| crystal | symmetry | case | experimental value | functional | remark | result |
|---|---|---|---|---|---|---|
| Re3S4Te2 | P3m1 | - | - | rev-vdW-DF2 | - | volume 20.7 Å³ per atom |
| epsilon-InAu3 | - | +1.5% equibiaxial strain in (001) | unstrained InAu3 (Pmmn): volume 17.98 Å³/atom (diffraction) | DFT-PBEsol | - | volume 18.0 Å³ per atom |
| La4AsTe3 | No. 166 | - | - | DFT-PBEsol | doubtful: the k-mesh, or the interpolation on it, may be too coarse | density of states within about 0.2 eV of the Fermi level 0.520 states/eV per atom |
| ordered PbCdS1.5Se0.5 | No. 25 | - | - | DFT (r2SCAN) | - | volume 31.2 Å³ per atom |
| FeCs2BrF6 | No. 139 | under uniaxial strain of +2.4% in the [110] direction | - | HSE12 | - | largest spin moment on one atom 4.363 μB |
| TlOsBr6 | No. 166 | - | - | MS2 | - | largest spin moment on one atom 1.870 μB |
| Sr2AuP | R3m | on the lattice of Ba2AuP | - | r2SCAN+D4 | - | mean electron mass 0.46 electron masses |
| Sn4CdSe5 | No. 139 | - | - | TPSS | - | density of states within about 0.2 eV of the Fermi level 0.044 states/eV per atom |
| Ni8PdAu3 | P-6m2 | - | - | DFT (r2SCAN) | - | density 12.34 g/cm³; mean distance to the nearest neighbour 2.465 Å; lattice constant a 4.236 Å; lattice constant c 10.10 Å; mean distance from the Pd site to its 11 nearest neighbours 2.620 Å |
| Sn2MnSe3S3 | Cm | +1% biaxial strain in the (001) plane | - | HISS | - | net moment 0.33 μB per atom |
| CCl3F | No. 62 | at a pressure of 6 GPa | - | r2SCAN+D3(BJ) | doubtful | mean electron mass 2.92 electron masses |
| Zn3NaKO4 | No. 8 | (001) in-plane biaxial strain of +2.25%, no out-of-plane cell relaxation | - | DFT (r2SCAN) | - | energy relative to the unstrained cell 7.928 meV/atom; mean in-plane stress, positive in tension 4.110 GPa |
| C22H18N4O6S2 | P21/c | +1.5% uniaxial strain along [100], other dimensions held | - | rVV10 | - | hole mass (harmonic mean over directions) 3.576 m_e; energy relative to the unstrained cell 0.291 meV/atom; uniaxial stress, positive in tension 0.594 GPa |
| ordered MgYRh2Sn0.5Si1.5 | No. 2 | P-1-type order, 42% pairs of dissimilar atoms | - | MACE-MPA-0 (machine-learned potential) | - | bulk modulus 105 GPa |
| HZnOF | No. 31 | - | - | GW (G0W0 from r2SCAN) | - | calculated smallest direct gap 5.800 eV |
| ordered Si0.5Ge0.5S2 | No. 82 | -1% equibiaxial strain in (100) | - | DFT (r2SCAN) | doubtful | hole mass (harmonic mean over directions) 1.161 m_e |
| Pb3Sn2HgS6 | C2/m | - | - | DFT-PBEsol | without LO-TO splitting | top optical phonon 235 cm⁻¹ |
| Zr2UO6 | No. 12 | - | - | MACE-MPA-0 (machine-learned potential) | without LO-TO splitting | top optical phonon 611 cm⁻¹ |
| PtSnTiS6 | No. 8 | - | - | hybrid DFT (HSE06) | - | calculated smallest direct gap 1.743 eV |
| Bi2SnGa | No. 225 | - | - | DFT-PBEsol | - | lowest optical phonon at the zone centre (negative if imaginary) 64.19 cm⁻¹ |
| C2H7NS | No. 9 | - | - | hybrid DFT (HSE06) | - | calculated smallest direct gap 4.919 eV; hole mass (harmonic mean over directions) 1.305 m_e |
| ordered FeCoSi0.25Ge0.75 | No. 2 | - | - | DFT-PBEsol | - | density 8.697 g/cm³; mean distance to the nearest neighbour 2.357 Å; lattice constant a 6.209 Å; lattice constant b 6.231 Å; lattice constant c 8.132 Å |
| Ni12Zr2Si7 | No. 147 | -2.4% equibiaxial strain in (11-20) | - | hybrid DFT (HSE06) | - | density of states within about 0.4 eV of the Fermi level 0.323 states/eV per atom; energy relative to the unstrained cell 13.04 meV/atom; mean in-plane stress, positive in tension -7.551 GPa |
| Li2RbAgTe2 | No. 99 | - | - | vdW-DF | without LO-TO splitting | top optical phonon 382 cm⁻¹ |